DFT (r2SCAN) gives BaCoZnAl (space group R3m) ((11-20) in-plane biaxial strain of +3%) a D(E) averaged from about 0.2 eV below to about 0.2 eV above EF of 0.763 states/eV per atom, a mean Fermi velocity ⟨vF⟩ of 3.282 10⁵ m/s and a mean in-plane stress σ∥ (positive = tensile) of 2.982 GPa.
MACE-MPA-0 (machine-learned potential) gives NbW4Mo5 (space group P4/mmm) a formation energy from the elements of -0.04 eV atom⁻¹.
DFT-PBEsol gives TiReAs2 (space group Pmc21) a calculated band gap of 0.00 eV.
DFT (LDA) predicts that V3Se2Te4 (space group P3m1) (remark: doubtful: the smearing may have much effect on the result) has a magnetization M of 0.16 μB/atom.
PET-OMAD-S (machine-learned potential) gives Ti5In3 (space group Cmmm) a formation energy from the elements of -0.17 eV atom⁻¹.
DD-PBE0 predicts that Hg2Zn5S7 (space group I-4m2) has a calculated band gap of 1.77 eV.
Measurements on Na3SbSe4 (I-43m) at ambient pressure find a = 7.501 Å (diffraction). DFT-PBEsol predicts that cubic sodium selenoantimonate (space group I-43m) (at 1.5 GPa) has a unit-cell edge length a of 7.258 Å, a crystal density of 4.401 g cm⁻³, an average nearest-neighbour interatomic distance of 2.684 Å, a shortest Na–neighbor distance in the first coordination shell of 2.990 Å, a d_max from Na to its first coordination shell of 2.990 Å and a ΔV/V of -5.582 %.
DFT (r2SCAN) predicts that Ca2CuGa3Al4 (space group P-4m2) has a calculated band gap of 0.00 eV.
DFT-PBEsol gives Sc8Ru2ZnCd (space group I4/mmm) a formation energy from the elements of -0.29 eV atom⁻¹.
DFT (LDA) predicts that ordered InSe1.25S0.75 (space group Cm) (Cm atomic arrangement with 40% mixed pairs) (remark: doubtful: it includes the strain energy of another functional's geometry) has a formation energy from the elements of -0.45 eV atom⁻¹.
DFT (r2SCAN) gives LuFeC2 (space group P4/nmm) a formation energy from the elements of -0.31 eV atom⁻¹.
PET-OMat-S (machine-learned potential) gives LaZr2Ir2 (space group I4/mmm) a formation energy from the elements of -0.79 eV atom⁻¹.
DFT (LDA) gives C2N2S2Se (space group Pnma) an electron effective mass of 0.70 m0.
MACE-MPA-0 (machine-learned potential) predicts that Au6Ni5 (space group Immm) has a K0 of 136 GPa.
DFT-PBEsol gives TaF3Cl (space group Pm-3m) a K0 of 160 GPa.
hybrid DFT (HSE06) predicts that Ir3Pt2Ni (space group C2/m) has a lowest q = 0 optical phonon frequency ν_opt (minus sign if imaginary) of 94.60 cm-1.